tetragonal BaTiSn₂O₆ (P4mm) by MACE-MPA-0 (machine-learned potential) (remark: doubtful: it relaxed to a cell whose proportions differ from the given one's by over 8%) -> E_form -2.36 eV atom⁻¹
tetragonal Pb₂LiCuS₂F₂ (P-4m2), -3.6% biaxial strain parallel to (001) by HSE06 -> CBM effective mass 0.32 m_0
trigonal In₂Al₄As₅Sb (P3m1) by HSE06 -> calculated band-gap energy 1.13 eV
V3In (Cmcm), on the lattice of V3Al by PET-OMAD-S (machine-learned potential) -> isotropic shear modulus μ (Hill approximation) 75.94 GPa, VRH-averaged elastic modulus E 204.6 GPa, isotropic Poisson ratio (VRH) 0.347, polycrystalline longitudinal sound velocity 6.272 km/s, v_t (polycrystal) 3.034 km/s, Debye temperature Θ_D from the average sound velocity 426.7 K
tetragonal CrAs (I4₁md), in the VAs lattice by WC -> N(E) within ~0.2 eV of E_F 0.970 states/eV per atom, average Fermi velocity 1.416 10⁵ m/s, near-E_F spin polarization 44.13 %, largest single-site spin moment (m_max) 1.266 Bohr magnetons; vs observed: unstrained CrAs (MnP type, Pnma): ordered moment 1.7 μB (for Cr)
cubic Zr₃Ga (Pm-3m) by SevenNet-0 (machine-learned potential) -> cell volume per atom 20.8 Å3/atom
orthorhombic Li₈SnGeO₈ (Amm2) by rigid-ion Morse (force field) -> cell volume per atom 10.2 Å3/atom
CuPdSn2S6 (Cm) by optB88-vdW (remark: doubtful: the run may have ended in a false, metastable or unconverged electronic or spin state) -> magnetic moment 0.00 μB/atom
monoclinic TaWHf₂C₄ (C2/m) by PET-OMat-S (machine-learned potential) -> isotropic shear modulus μ (Hill approximation) 192.4 GPa, VRH-averaged elastic modulus E 470.7 GPa, isotropic Poisson ratio (VRH) 0.223, polycrystalline longitudinal sound velocity 6.255 km/s, v_t (polycrystal) 3.733 km/s, Debye temperature Θ_D from the average sound velocity 543.8 K
tetragonal Pb₂CaNP (P4/mmm) by PET-OMat-S (machine-learned potential) -> lowest zone-center optical phonon frequency (negative if imaginary) -225.1 cm^-1
hexagonal ZnTe (P6₃mc), -0.8% biaxial strain parallel to (10-10) by bond-order (force field) -> cell volume per atom 27.2 Å3/atom; vs observed: unstrained ZnTe (P63mc): volume 27.59 Å³/atom (diffraction)
CH4N2Se (Pmc21), +1.8% shear strain between [100] and [001] by EV93 -> CBM effective mass 2.56 m_0
Hf4TiNbN6 (P3m1), +5.4% shear strain between [0001] and [1-100] by GGA-PBEsol -> N(E) within ~0.4 eV of E_F 0.335 states/eV per atom, energy relative to the unstrained structure 22.84 meV atom⁻¹, shearing stress 12.54 GPa
monoclinic C₅H₁₁NO₂ (P2₁/c), 6 GPa by MGGAC (remark: doubtful) -> CBM effective mass 3.12 m_0
monoclinic LiCdI₃ (C2/m), +1.6% [100] uniaxial strain by r²SCAN+D3(BJ) -> calculated band-gap energy 3.07 eV
monoclinic NbO₂ (P2₁/c) by HSE06 -> lattice parameter a 5.670 Å, cell parameter along the b axis 4.837 Å, length of lattice vector c 5.693 Å, density ρ 5.963 g/cm³, mean nearest-neighbour (NN) spacing 1.945 Å, angle β between the conventional lattice vectors a and c 117.0 degrees; vs observed: NbO2 (I41/a): density 5.9 g/cm³ (X-ray)
1T-TiS2 (P-3m1) by PET-OMat-S (machine-learned potential) (remark: doubtful: it includes the strain energy of another functional's geometry) -> energy difference ΔE with respect to the C2/m phase -154.2 meV atom⁻¹
Cs2KMoF6 (Fm-3m) by r²SCAN+rVV10 -> magnetic moment 0.30 μB/atom
Nb5WMo4 (P4/mmm) by HSE06 -> B_0 240 GPa
Nb6GaGe (Pm-3) by SCAN -> cell volume per atom 17.2 Å3/atom
Nb2Fe3 (I4/mmm) by GGA-PBEsol -> N(E) within ~0.2 eV of E_F 0.813 states/eV per atom, near-E_F spin polarization 20.47 %, largest single-site spin moment (m_max) 2.022 Bohr magnetons
tetragonal Fe₂CoPt₂Ni (P4mm) by MGGAC -> N(E) within ~0.2 eV of E_F 0.708 states/eV per atom, near-E_F spin polarization -61.23 %, largest single-site spin moment (m_max) 3.250 Bohr magnetons
orthorhombic Sr₂MgSe₃ (Immm) by WC -> calculated band-gap energy 2.02 eV
Li2TiBr6 (P-31m) by HSE06+D3(BJ) (remark: doubtful) -> CBM effective mass 3.22 m_0
FeCo6Pd (Pmm2) by PBEsol+DMFT -> largest persistent d-electron local moment in the paramagnet 2.192 Bohr magnetons, largest unscreened (instantaneous) d-shell local moment 2.583 Bohr magnetons
monoclinic MnHgI₂ (C2/m) by GGA-PBEsol -> E_form -0.33 eV atom⁻¹
monoclinic Ag₂ZnSnSTe₃ (Cm) by r²SCAN -> E_form -0.30 eV atom⁻¹
cubic Y₂AuCu (Fm-3m) by HSE06 (remark: doubtful: it includes the strain energy of another functional's geometry) -> E_form -0.58 eV atom⁻¹
C34H24Se2 (C2/c) by r²SCAN+D4 -> cell volume per atom 9.9 Å3/atom
MnPt7 (I4/mmm), +1.5% uniaxial strain along [110] by PET-OMat-S (machine-learned potential) -> energy relative to the unstrained structure 1.869 meV atom⁻¹, uniaxial stress (+ tensile, − compressive) 2.467 GPa
hexagonal KBaAs (P-62m) by N12 -> calculated min. direct gap 0.324 eV
rhombohedral La₄Ti₃O₁₂ (R-3) by GAM -> calculated band-gap energy 2.80 eV; vs observed: band gap 3.95 eV (powder, diffuse reflectance onset)